Crystal, Symmetry, Case, lab value, Theory, Remark, Result
In2Ga5Sb7, #119, "Cd_Ga (site 1 of 3), 1 of 10 replaced", -, r2SCAN+rVV10, -, substitution energy E_sub 0.64 eV
In2AlAsSb2(100) surface, #119, film thickness 8.8 Å, -, r2SCAN+rVV10, -, calculated minimum direct band gap 1.076 eV
Cr3Pd2, #139, -, -, PBEsol, -, volume per atom 12.6 A^3/atom
MgCdZn2O4, #121, "neutral Zn_Cd, supercell size: 32 atoms, reference: pure elements", -, PET-OMat-S (machine-learned potential), -, defect formation enthalpy ΔHf -0.82 eV
Rb2Co2NiS4(110) surface, #69, film thickness 4.9 Å, -, SevenNet-l3i5 (machine-learned potential), -, surface energy per unit area 0.56 J m⁻²
PtNi5GeSi5, #6, -, -, r²SCAN, -, a-axis length 5.648 Å; b-axis length 3.324 Å; c-axis length 7.810 Å
TiV2, Fd-3m, -, -, WC, -, "near-Fermi-level density of states (DOS, window half-width ≈ 0.4 eV) 2.261 states/eV per atom"
W2Mo(001) surface, #63, film thickness 4.5 Å, -, PBEsol+DMFT, -, maximum PM-phase persistent d-shell moment 0.092 μB; max. instantaneous d moment 1.759 μB; quasiparticle mass enhancement 1.038
Zr3Au2Al, #141, -, -, HSE06, -, calculated energy gap between occupied and unoccupied states 0.000 eV
La3MnGa3Ge2(10-10) surface, #189, film thickness 12.4 Å, -, MACE-MPA-0 (machine-learned potential), not the ground state, surface energy per unit area 0.81 J m⁻²
AlB3P3As, #6, -, -, GFN1-xTB (tight binding), -, calculated largest gap near EF 0.458 eV; calculated energy gap between occupied and unoccupied states 0.458 eV
1T-TaS2, P-3m1, "sheet, 1 layer", TaS2 (P-3m1): work function = 5.2 eV, vdW-DF-cx, -, workfunction 5.21 eV
KPtO6I, #149, "N_O, 1 of 18 replaced", -, HSE06, -, a-axis length 5.167 Å; c-axis length 6.097 Å; ⟨d⟩ from the doped site to its 2 NNs 1.981 Å; lattice volume change on a per-atom basis 0.805 %
SrBi2HfS6, #146, -, -, MACE-MPA-0 (machine-learned potential), -, heat of formation -1.04 eV per atom
Pd3PtCu2Al2, Fmm2, -, -, HSE06, -, heat of formation -0.78 eV per atom
La6CoZn2, #189, "Ga_Zn, 1 of 6 replaced", -, r²SCAN, -, a-axis length 8.780 Å; c-axis length 3.821 Å; ⟨d⟩ from the doped site to its 11 NNs 3.402 Å; lattice volume change on a per-atom basis 0.026 %